First-principles data

## La2Ir4AsP3 (P-4m2)
HISS results
density of states within about 0.4 eV of the Fermi level: 0.277 states/eV per atom

## Zn13Fe2S6Se9 (P1), dopants far apart
r2SCAN+rVV10 results
remark: doubtful: the reference from which the result counts may be unsound
interaction energy of the pair (negative for attraction): -0.018 eV

## Ta2Te3 (C2/m), two-dimensional structure, layer number N = 1
rVV10 results
work function: 4.7 eV

## WAlO4 (C2/m), Ge_Al center, sublattice concentration 1/6
optB88-vdW results
remark: doubtful: it includes the strain energy of another functional's geometry
substitution energy: 4.7 eV

## Mg2Pd3Si (R-3m)
r2SCAN+SOC results
density of states within about 0.4 eV of the Fermi level: 0.241 states/eV per atom

## Au2Sb (P63/mmc), (11-20) facet, slab thickness = 6.2 Å
rev-vdW-DF2 results
density of states within about 0.2 eV of the Fermi level: 0.573 states/eV per atom

## Nb2WMoS8 (Pm), Ta_Nb center (site 1 of 2), sublattice concentration 1/4
OFR2 results
density of states within about 0.4 eV of the Fermi level: 0.474 states/eV per atom

## NaVF4 (P21/c), (001) facet, slab thickness = 7.3 Å
DFT (PBEsol) results
net moment: 0.3 μB/atom

## RuSn2 (I4/mcm)
HSE06 hybrid DFT results
volume: 19 Å³/atom
lab value: volume 19.37 Å³/atom (diffraction)

## Rb2K2AuBr2Cl (P2/m)
r2SCAN meta-GGA results
mean electron mass: 0.70 m_e

## Ca4MnHgO6 (C2/m)
r2SCAN meta-GGA results
remark: doubtful
hole mass (harmonic mean over directions): 2.743 m_e

## Mg3H4Si2O9 (P31m), sheet, 1 layer
DFT-LDA results
cleavage energy: 0.8 J/m2

## ordered InTe0.5Se0.5 (P-3m1)
HSE06+D3(BJ) results
calculated smallest direct gap: 0.918 eV

## La2NiAgZn (P21/m), (010) facet, slab thickness = 9.0 Å
r2SCAN meta-GGA results
surface energy: 1.0 J/m2

## Ca2MnSbO6 (C2/m), V_O⁰ center (3-fold site), 40-atom host supercell, chemical potentials taken from the elemental phases
DFT (PBEsol) results
remark: not the ground state
defect formation energy: 3.1 eV

## MgAl2Se3S (Cm)
SCAN results
remark: doubtful: it includes the strain energy of another functional's geometry
energy of mixing from MgAl2Se4 and MgAl2S4 in the I-42m structure: 4.158 meV/atom

## GdLa3O (Cmmm)
HSE06 hybrid DFT results
density of states within about 0.4 eV of the Fermi level: 0.692 states/eV per atom
largest spin moment on one atom: 7.813 μB

## InAsS (P21/m), P_As center, sublattice concentration 1/8
DFT-LDA results
calculated gap between filled and empty levels: 0.000 eV

## La6YS8 (I4/mmm), Y_i⁰ center, 30-atom host supercell, chemical potentials taken from the elemental phases
r2SCAN meta-GGA results
defect formation energy: -1.0 eV

## MgZn3Se2Te2 (P3m1)
HSE06 hybrid DFT results
calculated widest gap near the Fermi level: 1.713 eV
calculated gap between filled and empty levels: 1.713 eV

## Ca2Y4AlGaO2 (I4/mmm)
DFT (PBEsol) results
volume: 20 Å³/atom

## BaPdRhGe2 (I-4m2), In substituting for Pd, 1 in 5
HSE06 hybrid DFT results
substitution energy: 1.8 eV

## Cr4InGeC2 (P-6m2), neutral Ge vacancy, 32-atom cell, from the pure elements
DFT (PBEsol) results
defect formation energy: 1.5 eV

## Ti3InS6 (P-3m1), Cl_S center (site 1 of 3), sublattice concentration 1/24
r2SCAN meta-GGA results
density of states within about 0.4 eV of the Fermi level: 0.436 states/eV per atom